Simulation summary

Within optB88-vdW, RuIrGeSi in P4mm (+0.5% biaxial strain in the (001) plane) is found to have an electronic DOS in a window of about ±0.2 eV centered on the Fermi energy of 0.570 states/eV per atom, a mean Fermi velocity ⟨vF⟩ of 4.230 10⁵ m/s, a strain energy of 0.875 meV atom⁻¹ and a mean in-plane stress σ∥ (positive = tensile) of 1.505 GPa. Within LAK, In2AlGaO6 in #8 is found to have a calculated direct band gap of 2.725 eV. A two-dimensional crystal of CuTe2Br was studied in GGA-PBEsol, where its VBM depth below vacuum equals 5.1 eV. Li8GeO6 in P63cm (+0.5% uniaxial strain along [1-100]) was studied in rigid-ion Morse (force field), where its atomic volume equals 10 Å³ per atom. Experiment gives unstrained Li8GeO6 (P63cm) a volume of 9.37 Å³/atom (diffraction).